Calculated properties

ScInN2 in P4/mmm by r²SCAN0 → calculated min. direct gap 3.268 eV
SiGe in Pmm2, -1.5% biaxial strain in the (001) plane by DFT (r2SCAN) (remark: without LO-TO splitting) → highest phonon wavenumber at q = 0 (without LO–TO splitting) 488 1/cm; vs measured: Si0.5Ge0.5 (diamond-type random alloy, Fd-3m): highest zone-centre phonon = 490 cm⁻¹ (film, 300 K, Raman scattering)
CaNa₂ZrS₄ in Pc by SevenNet-l3i5 (machine-learned potential) → V/N 21.8 Å³ per atom
SnS₂ in I4/m, -0.75% uniaxial strain along [001] by SevenNet-0 (machine-learned potential) → energy relative to the unstrained structure 0.220 meV atom⁻¹, uniaxial stress (tension positive) -0.337 GPa
TiIn in Pm-3m by vdW-DF-cx (remark: without LO-TO splitting) → highest phonon wavenumber at q = 0 (without LO–TO splitting) 217 1/cm
TaMoTe₄, 2D slab, +3% biaxial strain in its plane by r²SCAN+rVV10 → work function 5.19 eV
AgPtCu in P3m1 by EAM (force field) (remark: without LO-TO splitting) → highest phonon wavenumber at q = 0 (without LO–TO splitting) 207 1/cm
W₃CrB₈ in P3m1 by SevenNet-l3i5 (machine-learned potential) → enthalpy of formation -0.37 eV atom⁻¹
Ag₆SiMoO₈ in R3, +2.25% biaxial strain in the (10-10) plane by DFT-PBE → length of lattice vector c 10.32 Å, ρ 5.839 g cm⁻³, average nearest-neighbor distance ⟨dNN⟩ 1.903 Å, shortest center-to-vertex distance in the O coordination polyhedron 1.663 Å, longest O bond length in the first coordination shell 1.809 Å, lattice strain perpendicular to the (10-10) planes -3.320 %
Ba2NiCdC6 in Fm-3m by MACE-MPA-0 (machine-learned potential) (remark: without LO-TO splitting) → highest phonon wavenumber at q = 0 (without LO–TO splitting) 488 1/cm
TiMoS₂Se₂ in P3m1, +1.5% uniaxial strain along [11-20], other dimensions held by PBE+D3(BJ) (remark: doubtful: the average over energy may be far from the value at the Fermi level itself, and can even change the other way) → average DOS within approximately ±0.4 eV of the Fermi level 0.286 states/eV per atom
ZnHgSeTe in R3m by optB86b-vdW (remark: doubtful: it includes the strain energy of another functional's geometry) → enthalpy of formation -0.26 eV atom⁻¹
ZrHf2S6, sheet by DFT (LDA) (remark: doubtful) → electron effective mass m* 0.42 mₑ
Cd₃STe₂ in P-3m1 by PET-OMAD-S (machine-learned potential) → V/N 24.5 Å³ per atom
In3GaP4 in Cmmm by DFT (r2SCAN) → lowest zone-centre optic mode frequency (negative when imaginary) -48.93 1/cm
Al₄GeO₈ in C2/m by DFT (LDA) → calculated min. direct gap 4.190 eV
Ca₃SnI₈ in P3m1, -1% biaxial strain in the (0001) plane by HSE06@PBE → calculated min. direct gap 2.883 eV
SrHfO3 in R3m, on the lattice of SrTiO3 by hybrid DFT (HSE06) → calculated min. direct gap 5.947 eV; vs measured: SrHfO3 (Pnma): band gap = 6.1 eV (film, spectroscopic ellipsometry)
orthorhombic FeS₂ by DFT (r2SCAN) → V/N 13.5 Å³ per atom; vs measured: volume = 13.61 Å³/atom (diffraction)
In₃GaAl₂Sb₆ in P-4m2, -2% biaxial strain in the (001) plane by MACE-MPA-0 (machine-learned potential) → energy relative to the unstrained structure 4.606 meV atom⁻¹, mean biaxial stress (tension positive) -1.138 GPa
TeSe₃ in P4/mmm, +0.8% uniaxial strain along [001] by DFT (LDA) → calculated bandgap 0.00 eV
MgZn3O4 in P3m1 by DFT-PBEsol → V/N 11.9 Å³ per atom
NbW₂ReS₈ in Pmm2, +1.6% uniaxial strain along [001] by HSE06@PBE → calculated bandgap 1.09 eV
YAlN₂ in P4/mmm by AM05 → V/N 12.0 Å³ per atom
CdHgSSe in P3m1 by vdW-DF-cx (remark: without LO-TO splitting) → highest phonon wavenumber at q = 0 (without LO–TO splitting) 270 1/cm
Sr₄Sb₂O in I4/mmm, on the lattice of Ba4Sb2O by DFT-PBE (remark: without LO-TO splitting) → highest phonon wavenumber at q = 0 (without LO–TO splitting) 202 1/cm
novgorodovaite (CaCH₂O₃Cl), -2% biaxial strain in the (001) plane by DFT-PBEsol → lattice parameter a 9.578 Å, unit cell dimension b 7.112 Å, length of lattice vector c 6.866 Å, ρ 2.526 g cm⁻³, average nearest-neighbor distance ⟨dNN⟩ 1.402 Å, shortest center-to-vertex distance in the O coordination polyhedron 1.002 Å; vs measured: CaCH2O3Cl (C2/m): b = 7.38 Å (single crystal, 297 K, single-crystal X-ray diffraction, on the paper's own axes)
Hf₄TiC₅ in R-3m by DFT-PBEsol → enthalpy of formation -0.97 eV atom⁻¹
Mo₂Sn₃S₁₀ in C2/m, +2.4% uniaxial strain along [010], other dimensions held by rev-vdW-DF2 → energy relative to the unstrained structure 4.697 meV atom⁻¹, uniaxial stress (tension positive) 2.942 GPa
In₄BP₃Sb₂ in R3m by PET-OMat-S (machine-learned potential) → C11 -83.99 GPa, C12 180.2 GPa, C13 35.71 GPa, C33 109.8 GPa, C44 13.75 GPa
WMoO6 in P4mm by DFT-PBEsol (remark: doubtful: it includes the strain energy of another functional's geometry) → enthalpy of formation -2.08 eV atom⁻¹
ZnS in P3m1, -1.2% biaxial strain in the (0001) plane by MACE-MPA-0 (machine-learned potential) → V/N 19.9 Å³ per atom; vs measured: unstrained ZnS (16-layer polytype, P63mc): volume = 19.78 Å³/atom (diffraction)